Simulation summary

When GaAlS3 (C2/m) is calculated with r2SCAN meta-GGA, the lattice constant a is 15.37 Å, the lattice constant b is 3.615 Å, the lattice constant c is 6.980 Å, the density is 3.388 g/cm³, the mean distance to the nearest neighbour is 2.293 Å and the β of the conventional cell is 102.8 °. When TiTaSi4 (#22) (under biaxial strain of +2% in the (010) plane) is calculated with r2SCAN meta-GGA, the lattice constant a is 4.883 Å, the lattice constant b is 8.254 Å, the lattice constant c is 8.760 Å, the density is 6.418 g/cm³, the mean distance to the nearest neighbour is 2.574 Å and the shortest distance from Si to its first shell of neighbours is 2.538 Å. We ran DFT (PBE) on rutile TiO2 and found that its lattice constant a is 4.643 Å, its lattice constant c is 2.964 Å, its density is 4.151 g/cm³, its mean distance to the nearest neighbour is 1.958 Å, its shortest distance from O to its first shell of neighbours is 1.958 Å and its longest distance from O to its first shell of neighbours is 2.004 Å. As measured, it has a = 4.58, c = 2.95 Å (rutile) and a density of 4.23 g/cm³ (rutile, natural mineral). When an atomically thin sheet of GeSb2Te4 is calculated with DFT (PBEsol), the lattice constant a is 4.192 Å, the mean distance to the nearest neighbour is 2.951 Å, the height between the outermost atoms is 10.94 Å, the shortest distance from Ge to its first shell of neighbours is 2.799 Å and the longest distance from Ge to its first shell of neighbours is 2.799 Å. We ran DFT (PBE) on Rb2SrPbBr6 (#14) (-2.4% [100] uniaxial strain) and found that its lattice constant a is 11.35 Å, its lattice constant b is 8.161 Å, its lattice constant c is 8.520 Å, its density is 3.977 g/cm³, its mean distance to the nearest neighbour is 3.125 Å and its shortest distance from Rb to its first shell of neighbours is 3.448 Å. When CrTi3ZrN5 (I4mm) is calculated with DFT (PBEsol), the lattice constant a is 3.032 Å, the lattice constant c is 21.24 Å, the density is 6.069 g/cm³, the mean distance to the nearest neighbour is 2.056 Å, the shortest distance from Ti to its first shell of neighbours is 2.001 Å and the longest distance from Ti to its first shell of neighbours is 2.266 Å. We ran PBE+D3(BJ) on NbWMo2Se8 (P3m1) (at 4 GPa) and found that its lattice constant a is 3.266 Å, its lattice constant c is 24.44 Å, its density is 8.091 g/cm³, its mean distance to the nearest neighbour is 2.527 Å, its shortest distance from Se to its first shell of neighbours is 2.515 Å and its longest distance from Se to its first shell of neighbours is 2.554 Å. We ran DFT (PBE) on ordered Ga0.5Al1.5O3 (#8) (under biaxial strain of +2% in the (100) plane) and found that its lattice constant a is 11.88 Å, its lattice constant b is 3.044 Å, its lattice constant c is 5.836 Å, its density is 4.011 g/cm³, its mean distance to the nearest neighbour is 1.822 Å and its shortest distance from Ga to its first shell of neighbours is 1.956 Å. We ran DFT (PBE) on CaB6 (#221) and found that its lattice constant a is 4.148 Å, its density is 2.442 g/cm³, its mean distance to the nearest neighbour is 1.870 Å, its shortest distance from B to its first shell of neighbours is 1.673 Å and its longest distance from B to its first shell of neighbours is 1.750 Å. Experiment gives it a = 4.15 Å (CaB6 type (D21)) and a density of 2460 kg/m³ (CaB6 type). When ordered CsCl0.5Br0.5 (#123) (under biaxial strain of +3% in the (001) plane) is calculated with DFT (PBEsol), the lattice constant a is 6.054 Å, the lattice constant c is 4.106 Å, the density is 4.206 g/cm³, the mean distance to the nearest neighbour is 3.658 Å, the shortest distance from Cl to its first shell of neighbours is 3.658 Å and the longest distance from Cl to its first shell of neighbours is 3.658 Å. We ran DFT (PBEsol) on In3GaAl2Sb6 (#8) (+1.2% [100] uniaxial strain) and found that its lattice constant a is 15.04 Å, its lattice constant b is 4.478 Å, its lattice constant c is 12.63 Å, its density is 5.186 g/cm³, its mean distance to the nearest neighbour is 2.709 Å and its shortest distance from In to its first shell of neighbours is 2.784 Å. When Cd2SSe (P3m1) is calculated with DFT (PBEsol), the lattice constant a is 4.217 Å, the lattice constant c is 20.64 Å, the density is 5.264 g/cm³ and the mean distance to the nearest neighbour is 2.567 Å. When Ru2FeSn (#225) is calculated with DFT (PBEsol), the lattice constant a is 6.149 Å, the density is 10.76 g/cm³ and the mean distance to the nearest neighbour is 2.662 Å. Experiment gives it a = 6.202 Å (diffraction). We ran r2SCAN meta-GGA on Ir2AgCuAl12 (#156) (at 10 gigapascals) and found that its lattice constant a is 4.238 Å, its lattice constant c is 15.03 Å, its density is 6.247 g/cm³, its mean distance to the nearest neighbour is 2.464 Å, its shortest distance from Ir to its first shell of neighbours is 2.438 Å and its longest distance from Ir to its first shell of neighbours is 2.844 Å. When ZrTiSi2 (Pmn21) (-1.6% biaxial strain in the (001) plane) is calculated with DFT (PBE), the lattice constant a is 3.668 Å, the lattice constant b is 6.663 Å, the lattice constant c is 5.227 Å, the density is 5.077 g/cm³, the mean distance to the nearest neighbour is 2.523 Å and the shortest distance from Zr to its first shell of neighbours is 2.697 Å. We ran DFT (PBE) on Sr2AgAuP2 (#187) and found that its lattice constant a is 4.395 Å, its lattice constant c is 8.485 Å, its density is 6.340 g/cm³ and its mean distance to the nearest neighbour is 2.794 Å.